{"formula": "TeI4", "sg": "P-1", "case": "neutral I vacancy (site 3 of 4), 30-atom cell", "xc": "B3LYP", "remark": "doubtful", "computed widest DOS gap near the Fermi level EF [eV]": 1.240, "computed E_gap (HOMO-LUMO) [eV]": 1.240}
{"formula": "Cd3BeTe4", "sg": "P-43m, cubic", "xc": "HSE", "computed widest DOS gap near the Fermi level EF [eV]": 2.032, "computed E_gap (HOMO-LUMO) [eV]": 2.032}
{"formula": "PbN3Br", "sg": "Pnma, orthorhombic", "case": "C_N (site 3 of 3), 1 in every 24 substituted", "xc": "LDA", "computed widest DOS gap near the Fermi level EF [eV]": 2.041, "computed E_gap (HOMO-LUMO) [eV]": 0.016}
{"formula": "bismuth selenide bromide", "case": "neutral Va_Se in a sheet, 36 atoms/cell", "xc": "HSE12s", "computed widest DOS gap near the Fermi level EF [eV]": 1.312, "computed E_gap (HOMO-LUMO) [eV]": 1.312}
{"formula": "ordered Ba0.5Sr0.5SnSe2", "sg": "P2/m, monoclinic", "case": "Ge_Sn (site 1 of 2), 1 in every 8 substituted", "xc": "HSE", "computed widest DOS gap near the Fermi level EF [eV]": 1.656, "computed E_gap (HOMO-LUMO) [eV]": 1.656}
{"formula": "zinc metasilicate", "sg": "Ibam, orthorhombic", "case": "Cu_Zn, 1 in every 8 substituted", "xc": "r²SCAN", "computed widest DOS gap near the Fermi level EF [eV]": 2.122, "computed E_gap (HOMO-LUMO) [eV]": 1.704}
{"formula": "AgCrTiS4", "sg": "I212121", "case": "Te substituting for S (next to 1 Ag, 2 Cr and 1 Ti), 1 in 16", "xc": "HISS", "computed widest DOS gap near the Fermi level EF [eV]": 0.691, "computed E_gap (HOMO-LUMO) [eV]": 0.691, "net spin magnetic moment per cell [μB]": 12, "maximum local spin moment [μB]": 2.990}
{"formula": "lead metastannate", "sg": "C2/c, monoclinic", "xc": "HSE", "computed widest DOS gap near the Fermi level EF [eV]": 2.842, "computed E_gap (HOMO-LUMO) [eV]": 2.842, "expt.": "PbSnO3 (Fd-3m): band gap 2.8 eV (powder, UV-vis diffuse reflectance)"}
{"formula": "ordered TiPtGe0.4Si0.6", "sg": "Imm2, orthorhombic", "case": "vanadium incorporated on the Ti sublattice (site 1 of 3), 1 in every 10 substituted", "xc": "GGA-PBEsol", "computed widest DOS gap near the Fermi level EF [eV]": 0.641, "computed E_gap (HOMO-LUMO) [eV]": 0.000}
{"formula": "Ga4Al3P4As3", "sg": "Imm2", "case": "neutral Ga vacancy (site 3 of 4), 28-atom cell", "xc": "LDA", "computed widest DOS gap near the Fermi level EF [eV]": 0.593, "computed E_gap (HOMO-LUMO) [eV]": 0.000}
{"formula": "Al2InSc4N7", "sg": "Cm, monoclinic", "case": "neutral In_Al (site 2 of 2), 42 atoms/cell", "xc": "r2SCAN+rVV10", "computed widest DOS gap near the Fermi level EF [eV]": 1.432, "computed E_gap (HOMO-LUMO) [eV]": 1.432}
{"formula": "Cu2ZnGeTe4", "sg": "I-4", "case": "Cl substituting for Te, 1 in 16", "xc": "HSE", "computed widest DOS gap near the Fermi level EF [eV]": 0.366, "computed E_gap (HOMO-LUMO) [eV]": 0.000}
{"formula": "V2FeAg2RbO8", "sg": "P-3, trigonal", "xc": "r2SCAN+rVV10", "remark": "not the ground state", "computed widest DOS gap near the Fermi level EF [eV]": 1.611, "computed E_gap (HOMO-LUMO) [eV]": 1.611}
{"formula": "CuLa3SiSe7", "sg": "P63, hexagonal", "case": "Bi_Se (site 2 of 3), 1 in every 14 substituted", "xc": "mBEEF", "computed widest DOS gap near the Fermi level EF [eV]": 1.346, "computed E_gap (HOMO-LUMO) [eV]": 0.000}
{"formula": "KNbO3", "sg": "Amm2", "xc": "PBEsol+U", "computed widest DOS gap near the Fermi level EF [eV]": 2.012, "computed E_gap (HOMO-LUMO) [eV]": 2.012}
{"formula": "ordered In0.25Ga0.75Se", "sg": "Imm2, orthorhombic", "case": "As_Se (site 3 of 4), 1 in every 16 substituted", "xc": "HSE06+D3(BJ)", "computed widest DOS gap near the Fermi level EF [eV]": 1.064, "computed E_gap (HOMO-LUMO) [eV]": 0.000}
{"formula": "BiCuBaTe3", "sg": "P-1, triclinic", "xc": "GGA-PBEsol", "computed widest DOS gap near the Fermi level EF [eV]": 0.491, "computed E_gap (HOMO-LUMO) [eV]": 0.491}
{"formula": "ScInCrF6", "sg": "C2", "case": "neutral F vacancy (site 3 of 3), 27-atom cell", "xc": "DSH", "computed widest DOS gap near the Fermi level EF [eV]": 3.647, "computed E_gap (HOMO-LUMO) [eV]": 3.647, "net spin magnetic moment per cell [μB]": 13, "maximum local spin moment [μB]": 3.534}
{"formula": "ordered PbS0.5Se0.25Te0.25", "sg": "P-1, triclinic", "case": "neutral Va_Pb (next to 3 S and 3 Se), 32 atoms/cell", "xc": "rev-vdW-DF2", "computed widest DOS gap near the Fermi level EF [eV]": 0.664, "computed E_gap (HOMO-LUMO) [eV]": 0.000}
{"formula": "barium metatantalate", "sg": "P4/mmm, tetragonal", "case": "neutral Va_O (6-fold site), 36 atoms/cell", "xc": "AM05", "remark": "doubtful: the moment doesn't fit the electron count, so bands are partly filled on this k-mesh", "computed widest DOS gap near the Fermi level EF [eV]": 2.290, "computed E_gap (HOMO-LUMO) [eV]": 0.000, "expt.": "undoped BaTa2O6 (orthorhombic): band gap 4.1 eV"}
{"formula": "RhGeTe", "sg": "Pbca, orthorhombic", "xc": "MVS", "computed widest DOS gap near the Fermi level EF [eV]": 0.472, "computed E_gap (HOMO-LUMO) [eV]": 0.472}
{"formula": "monoclinic yttrium(III) oxide", "sg": "C2/m, monoclinic", "xc": "GGA-PBEsol", "computed widest DOS gap near the Fermi level EF [eV]": 3.991, "computed E_gap (HOMO-LUMO) [eV]": 3.991, "expt.": "Y2O3 (cubic, Ia-3): band gap 5.6 eV"}
{"formula": "ordered MoS0.5Se0.5Te", "sg": "Pm, monoclinic", "xc": "r2SCAN+rVV10", "computed widest DOS gap near the Fermi level EF [eV]": 0.757, "computed E_gap (HOMO-LUMO) [eV]": 0.757}
{"formula": "La2W2O9", "sg": "P-1", "case": "S substituting for O (site 7 of 9), 1 in 18", "xc": "HSE", "computed widest DOS gap near the Fermi level EF [eV]": 4.127, "computed E_gap (HOMO-LUMO) [eV]": 4.127}